crystal  space group  functional  remark  result  lab value
Rh<sub>3</sub>Fe<sub>5</sub>  Im-3m, No. 229  DFT (PBE)  -  maximum local moment m<sub>max</sub> 3.10 Bohr magnetons; magnetization 1.99 T; spin polarization ratio at the Fermi energy (absolute value) 62 %; min(E<sub>non</sub>-FM) − E<sub>FM</sub> 65 meV per magnetic atom  -
RbCr2HTe2  P4/mmm  r²SCAN+rVV10  -  maximum local moment m<sub>max</sub> 2.92 Bohr magnetons; magnetization 0.00 T; spin polarization ratio at the Fermi energy (absolute value) 0.0 %; min(E<sub>non</sub>-FM) − E<sub>FM</sub> -99 meV per magnetic atom  -
elpasolite VNaK<sub>2</sub>F<sub>6</sub>  -  r²SCAN+U  the magnetic order is undecided  maximum local moment m<sub>max</sub> 1.53 Bohr magnetons; magnetization 0.16 T; min(E<sub>non</sub>-FM) − E<sub>FM</sub> 0.0 meV per magnetic atom  -
FeMg<sub>5</sub>Ge<sub>3</sub>  C2/m, No. 12  DFT (r2SCAN)  -  maximum local moment m<sub>max</sub> 3.21 Bohr magnetons; magnetization 0.00 T; spin polarization ratio at the Fermi energy (absolute value) 0.0 %; min(E<sub>non</sub>-FM) − E<sub>FM</sub> -42 meV per magnetic atom  -
MnCuK<sub>2</sub>F<sub>6</sub>  Cmmm, No. 65  r²SCAN+U  -  maximum local moment m<sub>max</sub> 4.11 Bohr magnetons; magnetization 0.34 T; min(E<sub>non</sub>-FM) − E<sub>FM</sub> -33 meV per magnetic atom  -
Al<sub>5</sub>PtTi<sub>2</sub>La  I4mm, No. 107  DFT (r2SCAN)  -  maximum local moment m<sub>max</sub> 0.24 Bohr magnetons; magnetization 0.03 T; spin polarization ratio at the Fermi energy (absolute value) 17 %; min(E<sub>non</sub>-FM) − E<sub>FM</sub> 0.0 meV per magnetic atom  -
ThMnF<sub>6</sub>  Pmn2<sub>1</sub>, No. 31  r²SCAN+U  -  maximum local moment m<sub>max</sub> 4.29 Bohr magnetons; magnetization 0.00 T; min(E<sub>non</sub>-FM) − E<sub>FM</sub> -5 meV per magnetic atom  -
MnIrP  Pnma  DFT (PBE)  -  maximum local moment m<sub>max</sub> 3.04 Bohr magnetons; magnetization 0.88 T; spin polarization ratio at the Fermi energy (absolute value) 58 %; min(E<sub>non</sub>-FM) − E<sub>FM</sub> 65 meV per magnetic atom  -
CrMnI<sub>4</sub>  P2/c, No. 13  r²SCAN+U  -  maximum local moment m<sub>max</sub> 4.62 Bohr magnetons; magnetization 0.00 T; min(E<sub>non</sub>-FM) − E<sub>FM</sub> -1 meV per magnetic atom  -
CuEuSb  P6<sub>3</sub>/mmc, No. 194  DFT (r2SCAN)  -  maximum local moment m<sub>max</sub> 6.88 Bohr magnetons; magnetization 1.10 T; spin polarization ratio at the Fermi energy (absolute value) 95 %; min(E<sub>non</sub>-FM) − E<sub>FM</sub> 9 meV per magnetic atom  saturation moment per atom 2.167 μB (hexagonal ABC-type layered, single crystal, 2 K, magnetisation)
MnSiB<sub>2</sub>O<sub>6</sub>  R-3, No. 148  r²SCAN+U  -  maximum local moment m<sub>max</sub> 4.35 Bohr magnetons; magnetization 0.00 T; min(E<sub>non</sub>-FM) − E<sub>FM</sub> -1 meV per magnetic atom  -
BeCo<sub>3</sub>Mn<sub>3</sub>B<sub>2</sub>  P-6, No. 174  DFT (PBE)  -  maximum local moment m<sub>max</sub> 2.50 Bohr magnetons; magnetization 1.46 T; spin polarization ratio at the Fermi energy (absolute value) 31 %; min(E<sub>non</sub>-FM) − E<sub>FM</sub> 62 meV per magnetic atom  -
manganite (MnO<sub>2</sub>H)  -  r²SCAN+U+rVV10  -  maximum local moment m<sub>max</sub> 3.33 Bohr magnetons; magnetization 0.00 T; min(E<sub>non</sub>-FM) − E<sub>FM</sub> -38 meV per magnetic atom  -
Mn<sub>7</sub>Y<sub>2</sub>O<sub>10</sub>  C2/m, No. 12  r²SCAN+U  -  maximum local moment m<sub>max</sub> 4.23 Bohr magnetons; magnetization 0.00 T; min(E<sub>non</sub>-FM) − E<sub>FM</sub> -60 meV per magnetic atom  -
Heusler InCu<sub>2</sub>Ce  -  DFT (PBE)  -  maximum local moment m<sub>max</sub> 0.46 Bohr magnetons; magnetization 0.08 T; spin polarization ratio at the Fermi energy (absolute value) 50 %; min(E<sub>non</sub>-FM) − E<sub>FM</sub> 6 meV per magnetic atom  ordered moment 0.4 μB (single crystal, for Ce, neutron scattering)
CuMn<sub>2</sub>PSe  P-6m2, No. 187  DFT (r2SCAN)  -  maximum local moment m<sub>max</sub> 4.26 Bohr magnetons; magnetization 0.00 T; spin polarization ratio at the Fermi energy (absolute value) 0.0 %; min(E<sub>non</sub>-FM) − E<sub>FM</sub> -178.8 meV per magnetic atom  -
Mn3Ni2Sb2  P-4m2  DFT (r2SCAN)  -  maximum local moment m<sub>max</sub> 3.92 Bohr magnetons; magnetization 0.52 T; spin polarization ratio at the Fermi energy (absolute value) 61 %; min(E<sub>non</sub>-FM) − E<sub>FM</sub> -188 meV per magnetic atom  -
Cr<sub>2</sub>CaS<sub>4</sub>  Fd-3m, No. 227  DFT (r2SCAN)  -  maximum local moment m<sub>max</sub> 2.86 Bohr magnetons; magnetization 0.48 T; min(E<sub>non</sub>-FM) − E<sub>FM</sub> 25 meV per magnetic atom  -
PdCuBa<sub>2</sub>O<sub>4</sub>  Pmma, No. 51  r²SCAN+rVV10  -  maximum local moment m<sub>max</sub> 0.57 Bohr magnetons; magnetization 0.00 T; min(E<sub>non</sub>-FM) − E<sub>FM</sub> -6 meV per magnetic atom  -
Co<sub>4</sub>BaKP<sub>4</sub>  Cmmm, No. 65  DFT (r2SCAN)  the magnetic order is undecided  maximum local moment m<sub>max</sub> 0.39 Bohr magnetons; magnetization 0.09 T; spin polarization ratio at the Fermi energy (absolute value) 45 %; min(E<sub>non</sub>-FM) − E<sub>FM</sub> 1 meV per magnetic atom  -
TlY  P4/mmm, No. 123  DFT (r2SCAN)  -  maximum local moment m<sub>max</sub> 0.21 Bohr magnetons; magnetization 0.00 T; spin polarization ratio at the Fermi energy (absolute value) 0.0 %; min(E<sub>non</sub>-FM) − E<sub>FM</sub> -5 meV per magnetic atom  -
CuAgF<sub>6</sub>  R-3, No. 148  DFT (PBE)  -  maximum local moment m<sub>max</sub> 0.67 Bohr magnetons; magnetization 0.00 T  -
MoCr<sub>2</sub>AsO<sub>8</sub>  Immm, No. 71  DFT (r2SCAN)  -  maximum local moment m<sub>max</sub> 2.33 Bohr magnetons; magnetization 0.00 T; min(E<sub>non</sub>-FM) − E<sub>FM</sub> -18 meV per magnetic atom  -
Sr2Co2O5  Cmmm  hybrid DFT (HSE06)  -  maximum local moment m<sub>max</sub> 2.87 Bohr magnetons; magnetization 0.00 T; min(E<sub>non</sub>-FM) − E<sub>FM</sub> -362 meV per magnetic atom  SrCoO2.5 (Ima2): ordered moment 3.12 μB (for Co, give or take 0.13, the larger of two, on the octahedral site, at 10 K, by neutron diffraction, on a powder)